* ordered AlAs0.75Sb0.25 (space group Cm, #8): GGA-PBEsol formation energy -0.33 eV per atom
* tetragonal BTO (space group P4mm, #99), (100) plane strained biaxially by +1.5%: PET-MAD-S 1.6 (machine-learned potential) volume 13.2 Å³ per atom; vs experimental value: unstrained BaTiO3 (P4mm): volume = 12.86 Å³/atom (diffraction)
* antimony triselenide, free-standing 2D crystal: HSE06@PBE computed band gap 0.98 eV
* AsTe (space group Fm-3m), -0.5% biaxial strain in the (111) plane: LDA volume 24.8 Å³ per atom
* Ir4InLiO8 (space group F-43m, #216): SevenNet-0 (machine-learned potential) formation energy -0.78 eV per atom
* MnZnO3 (space group I4/mcm, #140): GGA-PBEsol magnetic moment 0.00 μB per atom
* GaInSSe (space group R3m, #160): PBE+D3(BJ) (remark: without LO-TO splitting) highest zone-center phonon 293 cm⁻¹
* ordered Ge0.25Si0.75O2 (space group Immm, #71), -4.5% uniaxial strain parallel to [010]: HSE06 computed band gap 6.08 eV